Simulation summary

PET-MAD-S 1.6+D3(BJ) (machine-learned potential) run on cubic Rb2S, 2 GPa finished: cell volume per atom = 34.8 Å³ per atom; vs experiment: Rb2S (Fm-3m) at ambient pressure: volume 37.31 Å³/atom (diffraction)
GGA-PBEsol run on greenockite (CdS) finished: calculated lowest direct bandgap = 1.051 eV; vs experiment: band gap 2.45 eV (298 K)